Crystal	Symmetry	Functional	Result	experiment
Ca$_2$ClFeO$_3$	P4/nmm	r²SCAN+U+rVV10	maximum local magnetic moment 3.76 μB; saturation magnetization 0.00 T; ferromagnetic stabilization energy relative to the lowest competing magnetic order -228 meV per magnetic atom	ordered moment 3.89 μB (for Fe, at 4 K, by neutron diffraction, on a powder)
LuPt2In	Fm-3m	r2SCAN meta-GGA	net magnetization 0.0 μ_B/atom	-
Cl$_2$GeY$_2$	R$\bar{3}$m	r²SCAN+rVV10	volume per atom 26 Å3/atom	-
GaAs, doped with 10^15.5 cm⁻³ C, grown at 550 °C with anion share 0.6	-	HSE (33% exact exchange) defect and phase energies with PBEsol corrections in mass action	chemical potential excess over saturation 1.43 eV	-